Simulation summary

compound; space group; theory; cell volume per atom [A^3/atom]; experiment
In2Ga2P3Sb; Cmm2; LDA; 24.1; -
Mo1 S2; P-6m2; rVV10; 20.0; Mo1 S2 (R3m): volume = 17.61 Å³/atom (diffraction)
Mg1 Rh1 Ti1 Tl1; F-43m; PET-OMAD-S+D3(BJ) (machine-learned potential); 16.1; -
In1 Rh1 Ru1 Sn1; F-43m; SOGGA11; 17.2; -